First-principles data

tetragonal CoNi₄Si₁₀ (cobalt nickel silicide) in I4/m, #87 by DFT-LDA → compression modulus 173 GPa
trigonal Se by DFT-LDA (remark: without LO-TO splitting) → ω_max(Γ) 198 cm⁻¹; vs observed: highest zone-centre phonon = 233 cm⁻¹ (trigonal, vibrational spectroscopy)
Co4GeP in P-6m2 by SevenNet-0 (machine-learned potential) → atomic volume 11.1 Å³ per atom
Pt2NiCd in C2/m, -0.5% biaxial strain in the (010) plane by DFT (PBE) → density of states within about 0.2 eV of the Fermi energy 1.066 states/eV per atom, Fermi-surface average of vF 3.022 10⁵ m/s, energy relative to the unstrained structure 0.501 meV per atom, average in-plane stress (σxx + σyy)/2 (tensile > 0) -1.233 GPa
rutile VO2 in P42/mnm by DFT-LDA → density of states within about 0.2 eV of the Fermi energy 0.669 states/eV per atom, spin polarisation in the vicinity of the Fermi level 44.41 %, maximum site-projected spin moment 0.845 μ_B
L12 Pt3Ga in Pm-3m, +3% uniaxial strain along [001] by DFT (PBE) → atomic volume 15.4 Å³ per atom; vs observed: unstrained Pt3Ga (P4/mbm): volume = 14.76 Å³/atom (diffraction)
ZrTa in P-3m1 by DFT (PBEsol) → lowest optical-branch frequency at the BZ center (negative for an imaginary mode) -98.36 cm⁻¹
TaRuP2 in Pmm2 by r2SCAN+rVV10 → atomic volume 14.5 Å³ per atom
hexagonal Ca-Al compound CaAl₂ in P6/mmm, #191, started as P6/mmm by vdW-DF-cx → lowest optical-branch frequency at the BZ center (negative for an imaginary mode) 150.3 cm⁻¹
monoclinic C1 Si7 in C2/m, #12, +2.25% biaxial strain in the (001) plane, other dimensions held by GFN1-xTB (tight binding) → density of states within about 0.4 eV of the Fermi energy 0.116 states/eV per atom
orthorhombic Ga1 Se1 Te1 Tl1 in Fmmm, #69 by r2SCAN meta-GGA → calculated Eg (direct) 0.795 eV
antiperovskite Sc₃AlC by DFT (PBE) → a-axis lattice constant 4.505 angstrom, crystal density 3.159 g cm⁻³, mean nearest-neighbour (NN) spacing 2.439 angstrom; vs observed: a = 4.48 Å (perovskite)